First-principles data

At the DFT (r2SCAN) level, Fe4Ir4Mn4AlGa3 (space group P-43m) shows a calculated electronic band gap of 0.0 eV.
According to HSE03, the (101) surface of U3Si (space group I4/mcm) (9.7 Å film) has a calculated electronic band gap of 0.0 eV. Measurements on bulk U3Si (I4/mcm) find a band gap of 0 eV (metallic, no gap).
At the hybrid DFT (HSE06) level, MgCu2SiSTe3 (space group Cm) shows a calculated electronic band gap of 1.8 eV.
At the DFT (r2SCAN) level, the (110) surface of Ca2Au3Al4Si2 (space group Cmmm) (12.2 Å film) shows a calculated electronic band gap of 0.0 eV.
According to HSE12, the (10-10) surface of KGdTe2 (space group R-3m) (7.7 Å film) has a calculated electronic band gap of 1.0 eV.
According to r2SCAN+rVV10, Co2AgNi6Cu6 (space group Fmm2) has a calculated electronic band gap of 0.0 eV.
According to optB88-vdW, a Nb2MoGa2(1 0 1) slab (space group P4/mbm) (10.9 Å film) has a calculated electronic band gap of 0.0 eV.
According to HISS+SOC, CdHg2SeTe2 (space group Cmc21) has a calculated electronic band gap of 0.5 eV.
According to DFT (r2SCAN), a BaCaAu2(1 1 0) slab (space group P4/mmm) (8.0 Å film) has a calculated electronic band gap of 0.0 eV.
At the hybrid DFT (HSE06) level, a (010) slab of Bi2InSbTe6 (about 10 Å thick (on the ordered crystal's own axes)) shows a calculated electronic band gap of 0.0 eV.
At the TASK level, a GaAl4PSb4(1 0 0) slab (space group Imm2) (8.5 Å film) shows a calculated electronic band gap of 1.6 eV.
According to hybrid DFT (HSE06), a CdHg2ZnS4(11-20) slab (space group P3m1) (6.1 Å film) has a calculated electronic band gap of 2.4 eV.
According to rMS-RPBEl, PtO2 (space group Pa-3) has a calculated electronic band gap of 0.0 eV. In experiments on PtO2 (P-3m1), the band gap is 1.8 eV (nanostructure, quoted from Jin et al.).
According to DFT (LDA), ZnMoF6 (space group C2/m) has a calculated electronic band gap of 0.0 eV.
At the DFT (LDA) level, LaAl2Ge2 (space group P-3m1) shows a calculated electronic band gap of 0.0 eV. In experiments on it, the band gap is 0 eV (a metal, no gap).
At the HISS level, a (11-20) slab of YCuP (about 8 Å thick (on the ordered crystal's own axes), with Co for the outermost Cu) shows a calculated electronic band gap of 0.0 eV.
According to hybrid DFT (HSE06), VSn (space group P6/mmm) has a calculated electronic band gap of 0.0 eV.
According to DFT (r2SCAN), Zr4SnPN2 (space group P-6m2) has a calculated electronic band gap of 0.0 eV.
At the hybrid DFT (HSE06) level, Cs3H2F (space group Immm) shows a calculated electronic band gap of 3.8 eV.
At the r2SCAN+SOC level, a MgSc2In(1 1 0) slab (space group Pmmm) (7.7 Å film) shows a calculated electronic band gap of 0.0 eV.
At the DFT (r2SCAN) level, an Ir5InGa4(1 0 1) slab (space group P4/mmm) (11.8 Å film) shows a calculated electronic band gap of 0.0 eV.
At the HISS level, a NbRh4Al5(1 1 0) slab (space group P4/mmm) (8.3 Å film) shows a calculated electronic band gap of 0.0 eV.
At the hybrid DFT (HSE06) level, a FeIr2(11-20) slab (space group P-3m1) (6.7 Å film) shows a calculated electronic band gap of 0.0 eV.
At the hybrid DFT (HSE06) level, YGeBi (space group Cmcm) shows a calculated electronic band gap of 0.0 eV.
At the hybrid DFT (HSE06) level, AuAgCuIn (space group P3m1) shows a calculated electronic band gap of 0.0 eV.
According to r2SCAN+SOC, a Sc5In4Ga(1 0 1) slab (space group P4/mmm) (9.4 Å film) has a calculated electronic band gap of 0.0 eV.
At the DFT (LDA) level, CsCuCdS2 (space group Cmme) shows a calculated electronic band gap of 1.9 eV.
At the hybrid DFT (HSE06) level, MgNi4P2 (space group R-3m) shows a calculated electronic band gap of 0.0 eV.
According to DFT (r2SCAN), a (010) slab of BaSr2FeO5 (about 12 Å thick (on the ordered crystal's own axes), with S for the outermost O) has a calculated electronic band gap of 0.0 eV.
According to hybrid DFT (HSE06), a La2LuScO6(11-20) slab (space group P-6m2) (5.6 Å film) has a calculated electronic band gap of 3.8 eV.
At the hybrid DFT (HSE06) level, a (010) slab of Ca2Ga3Al (about 9 Å thick (on the ordered crystal's own axes), with Ge for the outermost Al) shows a calculated electronic band gap of 0.0 eV.
At the hybrid DFT (HSE06) level, a (010) slab of Ca2PbSnO6 (about 12 Å thick (on the ordered crystal's own axes), with Se for the outermost O) shows a calculated electronic band gap of 1.7 eV.